First-principles data

Q: What does r²SCAN give for F4 H3 K1 in R$\bar{3}$c, no. 167?
A: The volume per atom is 11.5 Å³ per atom.
Experiment gives it a volume of 11.86 Å³/atom (diffraction).

Q: What does r²SCAN give for PdGaAl4 in I41/amd?
A: The volume per atom is 17.6 Å³ per atom.

Q: What does r2SCAN+U+rVV10 give for Br2 Cu1 Fe1 I2 in P1, no. 1?
A: The volume per atom is 31.6 Å³ per atom.

Q: What does r2SCAN+U give for NaCaCeBr6 in P-31c?
A: The volume per atom is 34.4 Å³ per atom.

Task: estimate the r²SCAN result for calcium europium gold arsenide (CaEuAuAs) in F$\bar{4}$3m, no. 216.
Answer: volume per atom 24.6 Å³ per atom

Task: estimate the r²SCAN result for the Zr-Co-Zn compound Zr$_8$Co$_2$Zn in C2/m, no. 12.
Answer: volume per atom 20.1 Å³ per atom

Task: estimate the r2SCAN+rVV10 result for Cu1 N2 O6 in P$\bar{1}$, no. 2.
Answer: volume per atom 10.4 Å³ per atom
Experiment gives Cu1 N2 O6 (Pmn21) a volume of 12.92 Å³/atom (diffraction).

Q: What does r²SCAN give for HfTiPd6 in P4/mmm?
A: The volume per atom is 15.3 Å³ per atom.

Task: estimate the r²SCAN result for the Y-Au-Sn compound Y$_4$Au$_3$Sn in Pmm2, no. 25.
Answer: volume per atom 24.9 Å³ per atom

Task: estimate the r2SCAN+rVV10 result for C$_{28}$H$_{22}$CuN$_4$O$_6$ in P$\bar{1}$, no. 2.
Answer: volume per atom 9.6 Å³ per atom

Task: estimate the r²SCAN result for La5InSi2 in I4/mcm.
Answer: volume per atom 30.6 Å³ per atom

Task: estimate the r²SCAN result for the Sc-Mg-Zr compound Sc$_{14}$MgZr in Amm2, no. 38.
Answer: volume per atom 24.6 Å³ per atom

Q: What does r²SCAN give for the Y-Sc-Ru compound YSc$_2$Ru in Immm, no. 71?
A: The volume per atom is 22.4 Å³ per atom.

Q: What does r2SCAN+rVV10 give for barium antimonide (Ba$_{11}$Sb$_{10}$) in Immm, no. 71?
A: The volume per atom is 39.2 Å³ per atom.
As measured, it has a volume of 38.60 Å³/atom (diffraction).

Task: estimate the r2SCAN+rVV10 result for thallium terbium bismuth selenide (Tl$_3$Tb$_2$BiSe$_6$) in C2/m, no. 12.
Answer: volume per atom 29.0 Å³ per atom

Q: What does r2SCAN+rVV10 give for the Ca-Au-Bi compound CaAu$_2$Bi$_2$ in P2$_1$/m, no. 11?
A: The volume per atom is 26.7 Å³ per atom.

Q: What does r2SCAN+rVV10 give for potassium copper niobium selenide (KCu$_2$NbSe$_4$) in Ama2, no. 40?
A: The volume per atom is 25.3 Å³ per atom.
Experimentally, it has a volume of 25.42 Å³/atom (diffraction).

Q: What does r²SCAN give for TaCuSn2 in P4/nmm?
A: The volume per atom is 18.6 Å³ per atom.

Task: estimate the r2SCAN+rVV10 result for C$_6$H$_{13}$ClN$_2$ in Cmc2$_1$, no. 36.
Answer: volume per atom 8.0 Å³ per atom
Experimentally, C6H13ClN2 (Cmc21) has a volume of 8.37 Å³/atom (120 K, diffraction).

Task: estimate the r2SCAN+U+rVV10 result for Br1 Cs1 I2 Mn1 in I4cm, no. 108.
Answer: volume per atom 37.7 Å³ per atom

Q: What does r²SCAN give for the Cr-Pd-Pt compound CrPd$_2$Pt$_8$ in C2/m, no. 12?
A: The volume per atom is 15.0 Å³ per atom.

Task: estimate the r2SCAN+U+rVV10 result for Br2 Fe1 O3 Sb2 in P$\bar{1}$, no. 2.
Answer: volume per atom 20.5 Å³ per atom

Q: What does r²SCAN give for ordered BaGe$_{0.5}$Si$_{0.5}$ in P2$_1$/m, no. 11?
A: The volume per atom is 32.4 Å³ per atom.

Q: What does r²SCAN give for ordered Zr$_{1.5}$Ti$_{0.5}$In in Cmmm, no. 65?
A: The volume per atom is 21.5 Å³ per atom.